First-principles data

When ScAsO4 in I-4, No. 82 is calculated with r2SCAN meta-GGA, the formation energy is -2.3 eV per atom. When Ga3InTe4 in P3m1, No. 156 (uniaxially strained by +2% along [1-100]) is calculated with HSE06@PBE, the computed smallest direct gap is 0.607 eV. We ran DFT (PBEsol) on Hf2ZnMgO6 in R3, No. 146 ((0001) plane strained biaxially by -1.6%) and found that its energy relative to the unstrained cell is 7.388 meV/atom and its mean in-plane stress, positive in tension is -6.328 GPa. We ran PET-OMat-S (machine-learned potential) on NbTaCN in Pmm2, No. 25 (uniaxially strained by -2% along [010]) and found that its volume is 11 Å³ per atom. When CuPt-ordered GaInSb2 in R3m, No. 160 is calculated with SevenNet-0 (machine-learned potential), the volume is 33 Å³ per atom. Measurements on Mg0.25Zn0.75O (alloy, wurtzite, P63mc) find a band gap of 3.8 eV (film, 300 K, optical absorption). We ran PBE0+D3(BJ) on Zn3MgO4 in P3m1, No. 156 ((0001) plane strained biaxially by -1.2%) and found that its computed smallest direct gap is 3.536 eV. When α-AlLiO2 (uniaxially strained by -1% along [0001]) is calculated with GW (G0W0 from PBE), the computed smallest direct gap is 9.114 eV. When Zn2MgO3 in P3m1, No. 156 (33% unlike-species pairs, P3m1 ordering) is calculated with revPBE (remark: doubtful: it includes the strain energy of another functional's geometry), the energy relative to the P63mc order is -0.212 meV/atom.